Compound  Space group  Case  Method  Remark  Result  measured
orthorhombic Sc₂Te₃  Fddd, orthorhombic  Alᵢ defect  a hydrogen-like model (on r2SCAN+rVV10's band mass)  a hydrogen-like estimate  HSE06 donor ionization energy 0.01 eV  -
orthorhombic Ba₂Ta₂O₇  Cmcm, orthorhombic  Al_{Ta} defect  r2SCAN, against HSE06's band edges  -  donor depth below E_c 2.80 eV; acceptor ionization energy ΔE_A from the valence band edge 2.31 eV; deepest defect energy level (above the VBM or below the CBM, whichever is closer) 2.09 eV  -
orthorhombic CaInI₃  Cmcm, orthorhombic  -  r2SCAN+rVV10  -  average volume per atom 39 A^3/atom  -
orthorhombic NaCu₂NbS₄  Ama2, orthorhombic  -  HSE06  -  calculated band gap 2.6 eV  -
Pt2Mo-type MoNi₂  Immm, orthorhombic  -  r²SCAN  -  volumetric mass density 9.83 g cm⁻³; energy relative to competing phases 7 meV per atom; atomisation energy per atom 5.00 eV per atom; DOS at the Fermi level 0.69 per eV per atom  -
tetragonal ordered Mg₀.₅Cd₀.₅Te  P-4m2, tetragonal  -  the study of doping limits (r2SCAN, against HSE06's band edges)  -  depth of the n-type pinning level below the bottom of the conduction band -0.09 eV; p-type pinning energy relative to the VBM 0.09 eV  -
cubic CdS  F-43m, cubic  -  r²SCAN  -  formation energy from the elements -0.8 eV per atom  formation enthalpy = -147.6 kJ/mol (powder, 298 K, oxide melt drop solution calorimetry)
orthorhombic SrCuIn₄  Cmcm, orthorhombic  -  RPBE  +0.32 eV on another face  energy of hydrogen adsorption with the revised Perdew–Burke–Ernzerhof (RPBE) functional 0.00 eV  -
monoclinic Cu₂In₂TeS₃  C2, monoclinic  Agᵢ defect  a hydrogen-like model (on r2SCAN's band mass)  a hydrogen-like estimate  donor depth below E_c 0.01 eV; deepest defect energy level (above the VBM or below the CBM, whichever is closer) 0.01 eV  -
NbS₃-I  P-1, triclinic  -  r²SCAN  -  formation energy from the elements -0.9 eV per atom  -
tetragonal Sc₂MoO₆  P4₂/mnm, tetragonal  -  r2SCAN+rVV10  -  volumetric mass density 4.49 g cm⁻³; energy relative to competing phases 22 meV per atom; atomisation energy per atom 6.60 eV per atom  -
trigonal HfMnSb₂  P-3m1, trigonal  double counting: fixed, kelvin: 600  r2SCAN+DMFT at 600 K with a fixed double counting  -  percentage of magnetic-ion-derived states at the poorer edge of the DMFT gap E_g, reported as 0 if E_g is zero or set by a wide band 0.00 %  -
Ca2InTaO6  P21/c  -  HSE06  -  calculated band gap 5.7 eV  -
monoclinic Ti₄BN₂  C2/m, monoclinic  V_{N}⁰ defect, N-rich  r²SCAN  -  E_f 4.4 eV  -
CrTi2O6  P-31m  (10-10) surface  GGA-PBEsol  -  surface formation energy 0.8 J m⁻²  -
BaV2O6  C222  -  HSE06  -  total magnetic moment per atom 0.0 μ_B/atom  -